Computed values

At the GGA-PBE level, the (101̄0) surface plane of wurtzite MgTe (film 8.0 angstroms in thickness) shows an EA of 3.4 eV.
According to HSE06@PBE, the (001) surface plane of Zr₂MgO₅ (Cmcm) (film 10.4 angstroms in thickness) has an EA of 1.3 eV.
According to HSE06@PBE, an isolated sheet of ordered In₀.₅Ga₀.₅S (R3m) (thickness 1 layer) (remark: doubtful) has an EA of 4.2 eV.
According to GGA-PBEsol, the (001) surface plane of rock-salt AgCl (film 13.6 angstroms in thickness) has an EA of 4.5 eV. In experiments on AgCl (Fm-3m), the electron affinity is 3 eV.
At the PBEsol+D3(BJ) level, the (100) surface of InGaAl3As5 (Imm2) (8.1 Å film) shows an EA of 4.1 eV.
At the PBEsol+D3(BJ) level, an isolated sheet of BiSb₃Se₃Te₃ (remark: doubtful) shows an EA of 4.8 eV.
According to revPBE, the (112̄0) surface plane of wurtzite GaSb (film 6.6 angstroms in thickness) has an EA of 4.2 eV. Measurements on GaSb (cubic, F-43m) find an electron affinity of 4.06 eV (300 K).
At the MS2 level, an isolated sheet of NbBiSn₂O₆ (R3) (2 monolayers) (remark: doubtful) shows an EA of 3.3 eV.
According to r²SCAN, the (112̄0) surface plane of Pb₃SSeTe (P3m1) (film 4.3 angstroms in thickness) has an EA of 3.2 eV.
According to WC, the (010) surface plane of CSi₇ (Cm) (film 3.6 angstroms in thickness) has an EA of 4.4 eV.
At the PBE+D3 level, the (112̄0) surface plane of Al₂AsBi (R3m) (film 4.2 angstroms in thickness) shows an EA of 3.3 eV.
According to SCAN, the (112̄0) surface plane of Al₃Sb₂As (P3m1) (film 8.6 angstroms in thickness) has an EA of 4.2 eV.
According to GGA-PBEsol, the (001) surface plane of Na₃AsS₄ (I4̄3m) (film 17.5 angstroms in thickness) has an EA of 4.4 eV.
At the PBEsol+D3(BJ) level, the (010) surface plane of ordered Sn₀.₅Si₀.₅O₂ (Cmmm) (film 9.8 angstroms in thickness) shows an EA of 5.9 eV.
At the PBE+D3 level, the (11-20) surface of PbSb2O6-type CaSb2O6 (P-31m) (10.5 Å film) shows an EA of 5.3 eV.
At the revPBE level, the (0001) surface plane of alpha-Ga₂O₃ (film 6.8 angstroms in thickness) shows an EA of 4.0 eV. When Ga2O3 (C2/m) is measured, the electron affinity is 4 eV (approximate).
At the GGA-PBEsol level, an isolated sheet of ordered Hf₀.₅Zr₀.₅NCl (R3m) (thickness 1 layer) (remark: doubtful) shows an EA of 4.8 eV.
According to HSE06@PBE, the (110) surface plane of ZnSe (film 10.1 angstroms in thickness) has an EA of 3.7 eV. Measurements on it find an electron affinity of 4.12 eV ((110) face, photoemission ionisation energy minus band gap).
According to RPBE, the (001) surface of Na2S (Pnma) (16.6 Å film) has an EA of 1.8 eV.
At the HSE06@PBE level, a (100) film of GaAl2As3 (about 8 Å thick ({110} on the underlying cubic axes), with P for the outermost As) shows an EA of 3.9 eV.
At the GGA-PBEsol level, the (100) surface plane of In₅N₂P₃ (Imm2) (film 3.9 angstroms in thickness) shows an EA of 3.9 eV.
At the DFT-LDA level, the (001) surface plane of Ta₂MgO₆ (P4₂/mnm) (film 13.8 angstroms in thickness) shows an EA of 5.2 eV.
According to HSE, the (101̄0) surface plane of ordered Mg₀.₅Zn₀.₅Se (P6₃mc) (film 10.6 angstroms in thickness) has an EA of 4.2 eV.
At the rev-vdW-DF2 level, a sheet of SnBiSbTe4 (R3m) (1 layer) shows an EA of 4.5 eV.
At the GGA-PBEsol level, the (112̄0) surface plane of SnZnCTe (R3m) (film 3.8 angstroms in thickness) shows an EA of 3.8 eV.
According to r²SCAN, the (100) surface plane of α-CsHF₂ (film 12.2 angstroms in thickness) has an EA of 0.7 eV.
According to r²SCAN, the (110) surface plane of CsCl-type CsH (film 16.3 angstroms in thickness) has an EA of 0.4 eV.
According to DFT-LDA, an isolated sheet of Mo₃SeS₅ (Cm) (2 monolayers) (remark: doubtful) has an EA of 4.0 eV.
At the PBE+D3(BJ) level, the (010) surface plane of Al₂GaP₂As (Imm2) (film 5.9 angstroms in thickness) shows an EA of 4.8 eV.
According to HSE, the (110) surface plane of ZrNF (F4̄3m) (film 5.5 angstroms in thickness) has an EA of 1.8 eV.
According to GGA-PBEsol, an isolated sheet of GaIn₅Te₅Se has an EA of 4.3 eV.
According to HSEsol, the (110) surface plane of ThCl₄ (I4₁/amd) (film 11.9 angstroms in thickness) has an EA of 3.8 eV.